First-principles data

compound	space group	case	functional	remark	result	measured
wurtzite CuCl(10-10) surface	-	13.2 Å film	PBE	-	surface energy -0.12 J/m²	-
ordered InSbSe0.5Te2.5(010) surface	#8	8.5 Å film	PET-OMat-S (machine-learned potential)	-	surface energy 0.09 J/m²	-
Nb1 O5 Ta1	#38	-	HSE06	-	computed band gap 2.95 eV	-
Fe6 Ge2 Li1 Si2	#160	-	LAK	-	net moment 1.28 μB per atom	-
Ga4SbAs3	P-43m	neutral Sb vacancy, 32-atom cell	r2SCAN	doubtful	net spin moment of the cell 0.308 μB; largest spin moment on one atom 0.019 μB	-
MnFeSe2	P-4m2	sheet, 4 layers	PBE	-	density of states within about 0.2 eV of the Fermi level 0.745 states/eV per atom; spin polarisation near the Fermi level 14.09 %; largest spin moment on one atom 2.075 μB	-
ordered KO3Br0.5Cl0.5	#160	neutral V_Cl, 70-atom cell	HSEsol	-	computed gap between filled and empty levels 3.380 eV; net spin moment of the cell 1 μB; largest spin moment on one atom 0.378 μB	-
Sb2 Se3	#62	-	LDA	-	hole mass (harmonic mean over directions) 0.387 m_e	-
L21 Co2CrSi(110) surface	-	8.0 Å film	PBE	-	net moment 0.64 μB per atom	-
ordered WS1.5Se0.5	#25	Cr_W (site 3 of 4), 1 in 8	HSE06	-	computed widest gap near the Fermi level 0.956 eV; computed gap between filled and empty levels 0.956 eV	-
B1 P1	#194	freestanding sheet, 1 layer	rev-vdW-DF2	-	mean distance to the nearest neighbour 1.854 Å; height between the outermost atoms 0.000 Å; lattice constant a 3.211 Å	-
Cd1 Cl2	#115	freestanding sheet, 1 layer	PBE0@PBE	-	computed band gap 5.88 eV	bulk Cd1 Cl2 (R-3m): band gap = 6.4 eV (single crystal, near-normal-incidence reflectance)
S4 Sn1 Ta1	#10	freestanding sheet, 2 layers	LDA	-	work function 5.74 eV	-
HfTiSiGe	Pm	-	PET-MAD-S 1.6 (machine-learned potential)	-	bulk modulus 130 GPa	-
Co6 Fe2 Mn1 Si3	#139	neutral V_Co (next to 4 Fe and 4 Si), 24-atom cell	PBE	-	net spin moment of the cell 30.47 μB; largest spin moment on one atom 3.022 μB	-
Sr2H3I	P-3m1	neutral Cu interstitial, 24-atom cell, from the pure elements	LDA	doubtful: it includes the strain energy of another functional's geometry	defect formation energy 2.04 eV	-